Computed values

According to GGA-PBEsol, tetragonal BaSc₂ZrO₆ [I4̄2m] has an atomic volume of 12.8 A^3/atom.
According to PET-OMat-S (machine-learned potential), rhombohedral Li₇SbO₆ [R3] has an atomic volume of 9.5 A^3/atom. Experiment gives Li7SbO6 (R3) a volume of 9.05 Å³/atom (diffraction).
According to r²SCAN, bcc indium metal has an atomic volume of 26.6 A^3/atom. Experiment gives In (I4/mmm) a volume of 25.49 Å³/atom (diffraction).
According to GGA-PBEsol, orthorhombic Ga₂AlAs₂Sb [Imm2] (uniaxial [100] strain of -1.5%) has an atomic volume of 24.5 A^3/atom.